Simulation summary

With MS2, we obtain for WMoSe2S2 [P-6m2] (2 + 2 superlattice) (remark: doubtful: it includes the strain energy of another functional's geometry) a formation energy of -0.73 eV/atom.
With PET-OMAD-S (machine-learned potential), we obtain for ZnMgHg2Se2Te2 [Pmm2, orthorhombic] (1/1 superlattice) a formation energy of -0.44 eV/atom.
With PET-OMAD-S (machine-learned potential), we obtain for Ag3Au3Sn2 [P-6m2] a formation energy of -0.07 eV/atom.
With DFT (PBEsol), we obtain for V2Cs2I3Br3 [P-3m1, trigonal] (2/2 superlattice) (remark: not the ground state) a formation energy of -1.23 eV/atom.
With PBE+D4, we obtain for Ba6PNBi2 [P-6m2] (2 + 2 superlattice) a formation energy of -0.85 eV/atom.
Calculations on Sn2CuAg5 [Pmm2, orthorhombic] with PW91 (remark: doubtful: it includes the strain energy of another functional's geometry) yield a formation energy of 0.02 eV/atom.
Calculations on PtVNi [P4/nmm, tetragonal] (1/1 superlattice) with RPBE (remark: doubtful: it includes the strain energy of another functional's geometry) yield a formation energy of 0.15 eV/atom.
Calculations on Pd2LaSb2 [P4/nmm, tetragonal] with rVV10 (remark: doubtful: it includes the strain energy of another functional's geometry) yield a formation energy of -0.78 eV/atom.
Calculations on HfCo2 [Fd-3m] with TPSS yield a formation energy of -0.37 eV/atom. Experiment gives it a formation enthalpy of -118 kJ/mol (by direct synthesis calorimetry).
Calculations on Sn2Cs2IBr4Cl [P4/mmm, tetragonal] (2/2 superlattice) with MS2 (remark: doubtful: it includes the strain energy of another functional's geometry) yield a formation energy of -1.31 eV/atom.
With revPBE, we obtain for Ni3Pt3Co2 [Pmmm, orthorhombic] (remark: doubtful: it includes the strain energy of another functional's geometry) a formation energy of -0.04 eV/atom.
With PET-OMAD-S+D3(BJ) (machine-learned potential), we obtain for an atomically thin sheet of Sb2Se2Te a formation energy of -0.05 eV/atom.
Calculations on NiPtPdTiSi4 [Pm, monoclinic] (2/2 superlattice) with DFT (PBE) yield a formation energy of -0.48 eV/atom.
With DFT (LDA), we obtain for HfZrH4 [R-3m] (remark: doubtful: it includes the strain energy of another functional's geometry) a formation energy of -0.80 eV/atom.
Calculations on an atomically thin sheet of GeBiSbS4 with PET-OMAD-S (machine-learned potential) (remark: doubtful: it includes the strain energy of another functional's geometry) yield a formation energy of -0.26 eV/atom.
Calculations on Au6ScMg [P-6m2, hexagonal] (1/1 superlattice) with MACE-MPA-0 (machine-learned potential) yield a formation energy of -0.49 eV/atom.
Calculations on NbTaNa2O6 [R3, rhombohedral] with SevenNet-l3i5 (machine-learned potential) yield a formation energy of -2.53 eV/atom.
Calculations on an atomically thin sheet of SnS2 with revPBE+D3 yield a formation energy of -0.43 eV/atom.
With DFT (r2SCAN), we obtain for Zr2SeTe3 [P3m1, trigonal] (remark: doubtful: it includes the strain energy of another functional's geometry) a formation energy of -1.15 eV/atom.
Calculations on Al4LaBa [P6/mmm, hexagonal] with DFT (r2SCAN) (remark: doubtful: it includes the strain energy of another functional's geometry) yield a formation energy of -0.33 eV/atom.
Calculations on a sheet of Bi2S3 with PBEsol+D3(BJ) yield a formation energy of -0.45 eV/atom.
Calculations on Pb2Cs2Br3Cl3 [R-3m, rhombohedral] (2/2 superlattice) with DFT (PBEsol) yield a formation energy of -1.48 eV/atom.
Calculations on an atomically thin sheet of MoSe2 with rev-vdW-DF2 yield a formation energy of -0.61 eV/atom.
Calculations on cubic AlLaO3 with DFT (PBE) yield a formation energy of -3.31 eV/atom. In the lab, La2Al2O6 (R-3c) shows a formation enthalpy of -3588 kJ/mol (298 K).
With PET-MAD-S 1.6 (machine-learned potential), we obtain for LaSiGe [I-4m2, tetragonal] (1/1 superlattice) a formation energy of -0.71 eV/atom.
With DFT (PBE), we obtain for Ni2CoFeMn [Pm, monoclinic] (1/1 superlattice) a formation energy of 0.04 eV/atom.
Calculations on Nb6InMg [P-4m2, tetragonal] (2/2 superlattice) with DFT (PBEsol) yield a formation energy of 0.12 eV/atom.
Calculations on PdCl2 [C2/c] with DFT (PBE) (remark: doubtful: it includes the strain energy of another functional's geometry) yield a formation energy of -0.47 eV/atom. In the lab, PdCl2 (phase not stated) shows a formation enthalpy of -189.9 kJ/mol (298 K).
Calculations on Co2Sb2PS [Pm] with DFT (PBEsol) yield a formation energy of -0.42 eV/atom.
With DFT (PBEsol), we obtain for AlMgAg4Sc2 [P4/nmm, tetragonal] (2/2 superlattice) a formation energy of -0.34 eV/atom.
Calculations on InCuAuAg [Pmm2, orthorhombic] (1/1 superlattice) with MACE-MPA-0 (machine-learned potential) yield a formation energy of 0.00 eV/atom.
With DFT (PBE), we obtain for BiNb3TaAsP2 [Pmm2, orthorhombic] (1/1 superlattice) (remark: doubtful: it includes the strain energy of another functional's geometry) a formation energy of -0.46 eV/atom.